compound; symmetry; system; theory; remark; result; experiment
MoPt2-type VPt2; -; -; GGA-PBEsol; -; wavenumber of the lowest-lying optical phonon at the Brillouin zone centre (negative if imaginary) 110.9 1/cm; -
Fe2PtPd; P4/mmm; (001) plane strained biaxially by +2.4%, remaining dimensions unchanged; HLE17; -; "density of states within about 0.2 eV of the Fermi energy 0.857 states/eV per atom; avg. Fermi velocity v_F 3.635 10⁵ m/s; spin polarization ratio near the Fermi energy -75.99 %; largest local spin magnetic moment μ_spin 3.195 μ_B"; -
L10 MnNi; P4/mmm; -; MS2; -; magnetization M 2.39 μB per atom; -
CaZn2Ag2; I4/mmm; -; MS2; -; density of states within about 0.2 eV of the Fermi energy 0.425 states/eV per atom; -
Ni2P (dinickel phosphide); Fm-3m; -; r²SCAN; -; bulk resistivity at room temperature 10.1 μΩ cm; Ni2P (P-62m): resistivity 32 μΩ cm (293 K)
Mg4SSe2Te; P-4m2; -; DFT-LDA; -; computed bandgap energy 1.76 eV; -
AlGa2NO7; Cm; -; r²SCAN; -; enthalpy of formation -1.62 eV per atom; -
CuTeF6; Fm-3m; -; GGA-PBEsol; -; enthalpy of formation -1.83 eV per atom; -
GaPbIO6; P312; (0001) plane strained biaxially by +1%, remaining dimensions unchanged; SCAN; -; computed bandgap energy 1.98 eV; -
TlHSe; P-1; -; HSE06+D3(BJ); -; enthalpy of formation -0.10 eV per atom; -
MgTiRuIr; F-43m; -; GGA-PBEsol; without LO-TO splitting; highest optical phonon frequency at Γ 349 1/cm; -
BaBiO2I; I4mm; -; r²SCAN; -; average electron effective mass 0.62 mₑ; -
SrGeO2; Pmmn; -; GGA-PBEsol; -; "hole effective mass (harmonic mean over directions) 3.300 mₑ; VRH shear modulus G 14.11 GPa; VRH Young's modulus 37.84 GPa; isotropic Poisson ratio (VRH) 0.341; longitudinal wave velocity of the polycrystalline aggregate 3.725 km/s"; -
LaSc2In3N6; P3m1; -; GGA-PBEsol; doubtful; hole effective mass (harmonic mean over directions) 0.477 mₑ; -
K2AgSb; Cmcm; -2.25% uniaxial strain along [100]; B3PW91; -; "computed lowest direct bandgap 2.377 eV; strain energy 2.114 meV atom⁻¹; stress along the uniaxial loading direction (positive for tension) -0.852 GPa"; -
theta-alumina; -; uniaxial ε_[010] = -1.5%, ε_⊥ = 0; rigid-ion Morse (force field); -; "strain energy 2.486 meV atom⁻¹; stress along the uniaxial loading direction (positive for tension) -6.079 GPa"; -
TiB3N4; Pm; -; GGA-PBEsol; -; density of states within about 0.2 eV of the Fermi energy 0.205 states/eV per atom; -
Si3Sn; I4/mmm; -; r²SCAN; -; "ρ_0λ within the basal plane 3.987 10⁻¹⁶ Ω m²; ρλ along the c-axis 5.130 10⁻¹⁶ Ω m²"; -
CdZn3O4; R3m; -; HISS; -; computed lowest direct bandgap 2.433 eV; CdZn3O4 (alloy, P63mc): band gap 2.46 eV (film, near-band-edge luminescence)
YWN3; Pm; -; GGA-PBEsol; doubtful; "direction-averaged lattice contribution to the thermal conductivity at room temperature 16.11 W/(m·K); orientation-averaged phonon thermal conductivity at room temperature for isotopically pure material 16.17 W/(m·K)"; -
CsMgBiBr6; P312; -; DFT-LDA; -; wavenumber of the lowest-lying optical phonon at the Brillouin zone centre (negative if imaginary) 19.66 1/cm; -
Sr2SBr2; R-3m; -; vdW-DF3-opt2; -; enthalpy of formation -2.38 eV per atom; -
BClBrI; P21/m; external pressure of 1 GPa; rVV10; -; wavenumber of the lowest-lying optical phonon at the Brillouin zone centre (negative if imaginary) 30.55 1/cm; -
hcp rhodium; P63/mmc; external pressure of 12 GPa; r2SCAN+rVV10; -; ρλ along the c-axis 2.616 10⁻¹⁶ Ω m²; -